First-principles data

KCaReH9 (space group Pnma)
functional: r2SCAN meta-GGA
3p-projected electron count per K site in the occupied bands: 6.0
DOS-weighted average of E − E_F over occupied K 3p states: -15.84 eV
5d-projected electron count per Re site in the occupied bands: 6.1
DOS-weighted average of E − E_F over occupied Re 5d states: -6.08 eV
1s-projected electron count per H site in the occupied bands: 1.2
DOS-weighted average of E − E_F over occupied H 1s states: -6.29 eV

V2GaO6 (space group P42nm, No. 102)
functional: r2SCAN+U
largest spin magnetic moment in an atom-centered sphere: 0.79 Bohr magnetons
total energy of the lowest non-AM ordering minus that of the lowest AM ordering: -0.7 meV per magnetic atom

Am3GaMnS7 (space group P63, No. 173)
functional: r2SCAN meta-GGA
N_3d(E_F) of Mn in states/(eV·Mn atom): 0.16
N_4s(E_F) of Ga in states/(eV·Ga atom): 0.005
N_4p(E_F) of Ga in states/(eV·Ga atom): 0.011
N_6d(E_F) of Am in states/(eV·Am atom): 0.058
N_5f(E_F) of Am in states/(eV·Am atom): 1.36
N_3p(E_F) of S in states/(eV·S atom): 0.16

NiLaNaH6 (space group P3m1, No. 156)
functional: r2SCAN shifted to the HSE06 gap
zero-frequency electronic refractive index: 2.64
high-frequency dielectric constant ε_∞: 6.95
refractive index at 589 nm: 3.86
optical anisotropy Δn in the long-wavelength limit: 0.388
birefringence at 589 nm: 1.597
direct optical absorption onset E_onset at 1 μm⁻¹: 2.01 eV

rubidium hexacyanocobaltate(III) (space group P21/c, No. 14)
functional: r2SCAN meta-GGA
VB1–VB2 splitting: 0.00 eV

lithium nitrate (space group R-3c, No. 167)
functional: r2SCAN meta-GGA
abs(C_Q) for N: 0.209 MHz
N NQR frequency ν_NQR (highest line): 0.157 MHz
oxygen electric field gradient (V_zz): 21.7 ×10²¹ V/m²
O quadrupolar asymmetry parameter η_Q: 0.84
abs(C_Q) for O: 13.4 MHz
O NQR frequency ν_NQR (highest line): 3.64 MHz

Bi2Pd2La (space group P4/nmm, No. 129)
functional: r2SCAN+rVV10
free-carrier plasma energy without interband screening: 3.85 eV
unscreened plasma energy (minimum over polarisation directions): 3.32 eV
lowest plasmon frequency: 11.22 eV
solar energy absorption of an opaque layer: 44 %
light transmittance τ_v of a 10 nm layer: 27 %
energy width ΔE of the hyperbolic window: 0.00 eV

La2AuAl6Ge4 (space group R-3m)
functional: r2SCAN meta-GGA
ħω_p: 3.53 eV
v_F,rms: 6.31 ×10⁵ m/s
figure of merit ρ_0λ: 25.9 ×10⁻¹⁶ Ω m²
ω_p,min: 1.46 eV
plasma frequency along the direction where it is highest: 4.20 eV
ρλ along the most favorable axis: 18.4 ×10⁻¹⁶ Ω m²

TaZr2Sc3N6 (space group C2/m, No. 12)
functional: r2SCAN meta-GGA
absorptive part of the interband relative permittivity at 3 eV: 1.8
absorptive part of the interband relative permittivity at 5 eV: 5.1

Au2GeP2 (space group C2/m, No. 12)
functional: r2SCAN meta-GGA
3p-projected electron count per P site in the occupied bands: 3.6
DOS-weighted average of E − E_F over occupied P 3p states: -4.28 eV

CuIr9Fe2 (space group P4/mmm, No. 123)
functional: r2SCAN meta-GGA
formation energy: 0.0 eV/atom

C10H16Ga2 (space group P21/c, No. 14)
functional: r2SCAN+rVV10
E above hull: 149 meV/atom
cohesive energy per atom: 4.34 eV/atom
crystallographic density D_x: 1.81 g/cc

Li2NiH5 (space group Cmcm)
functional: r2SCAN meta-GGA
formation energy: -0.3 eV/atom

NaAu4Ga2 (space group P21/c)
functional: r2SCAN meta-GGA
worst-axis resistivity scaling figure of merit ρ_0 × λ: 32.7 ×10⁻¹⁶ Ω m²

Ag2Cu(SeO3)2 (space group C2/m)
functional: r2SCAN + SOC
local orbital moment on Cu with [1 0 0.79] as the spin quantisation axis: 0.024 Bohr magnetons
orbital magnetic moment of copper with spins along the b axis: 0.025 Bohr magnetons

YbAlB4 (space group Pbam)
functional: r2SCAN meta-GGA
CIE L*: 73
a* value: 1
CIELAB yellow-blue coordinate b*: 8
chroma in the CIE L*a*b* colour space: 8

ZrSrP2 (space group R-3m, No. 166)
functional: r2SCAN meta-GGA
elastic stiffness C11: 149 GPa
elastic stiffness C12: 39.1 GPa
elastic stiffness C13: 51.3 GPa
elastic stiffness C33: 150 GPa
elastic stiffness C44: 67.3 GPa
elastic stiffness C14: 21.7 GPa

Eu2Re6S11 (space group R-3c)
functional: r2SCAN meta-GGA
magnetic moment per atom: 0.7 μB per atom

Cu2Pd3Sr (space group P6/mmm, No. 191)
functional: r2SCAN meta-GGA
volume-normalised absorption cross-section of a small spherical particle in water over 400–700 nm: 17 μm²/μm³
volume-normalised absorption cross-section of a small spherical particle in water over 700–1350 nm: 4.1 μm²/μm³

Ga5Ru6Ti (space group Cmmm, No. 65)
functional: r2SCAN meta-GGA
shear modulus μ: 106 GPa
Young's modulus of elasticity: 275 GPa
Poisson's ratio ν: 0.30
crystallographic density D_x: 10.2 g/cc
modulus of hydrostatic compression: 228 GPa
elastic anisotropy (universal index): 0.12

Mo2P3 (space group C2/m, No. 12)
functional: r2SCAN meta-GGA
atomic volume: 16 Å3/atom

NbP2 (space group C2/m)
functional: r2SCAN meta-GGA
bulk modulus B: 160 GPa

NaLiCdBr4 (space group Imma)
functional: r2SCAN+rVV10
E above hull: 22 meV/atom
cohesive energy per atom: 2.87 eV/atom
crystallographic density D_x: 4.05 g/cc

In2Sr3Si4 (space group C2/m, No. 12)
functional: r2SCAN meta-GGA
atomic volume: 26 Å3/atom

TiTeSe4 (space group C2/m, No. 12)
functional: r2SCAN+rVV10
titanium electric field gradient (V_zz): -0.86 ×10²¹ V/m²
Ti quadrupolar asymmetry parameter η_Q: 0.81
abs(C_Q) for Ti: 5.13 MHz
Ti NQR frequency ν_NQR (highest line): 1.02 MHz
tellurium electric field gradient (V_zz): 7.26 ×10²¹ V/m²
Te quadrupolar asymmetry parameter η_Q: 0.08

CuC32N8Cl16 (space group C2/m)
functional: r2SCAN+rVV10
⟨V_Bader⟩(Cu): 11.7 Å3
⟨V_Bader⟩(C): 8.0 Å3
⟨V_Bader⟩(N): 13.2 Å3
⟨V_Bader⟩(Cl): 27.9 Å3

AlPt2Hf2Sb (space group I-42d, No. 122)
functional: r2SCAN + SOC
r2SCAN E_g w/ SOC: 1.03 eV

AgAu5Ga (space group P4/mmm)
functional: r2SCAN meta-GGA
formation energy: -0.1 eV/atom

LuBi2O4Br (space group P4/mmm)
functional: r2SCAN shifted to the HSE06 gap
ordinary refractive index at 589 nm: 2.40
refractive index for 589 nm light polarised parallel to the c-axis: 2.32

Ca2Ni2Ir (space group C2/c)
functional: r2SCAN meta-GGA
D(E_F) with spin-orbit interaction: 0.60 per eV per atom
cohesion energy calculated with SO coupling: 4.17 eV/atom

GaV3Ta2 (space group R-3m, No. 166)
functional: r2SCAN meta-GGA
mean atoms-in-molecules (AIM) charge on Ta: 0.29 e
mean atoms-in-molecules (AIM) charge on V: 0.13 e
mean atoms-in-molecules (AIM) charge on Ga: -0.98 e

Lu3Ga5O12 garnet
functional: HSE06 hybrid DFT
calculated electronic band gap: 5.2 eV
expt.: optical gap 5.53 eV (295 K, absorption onset)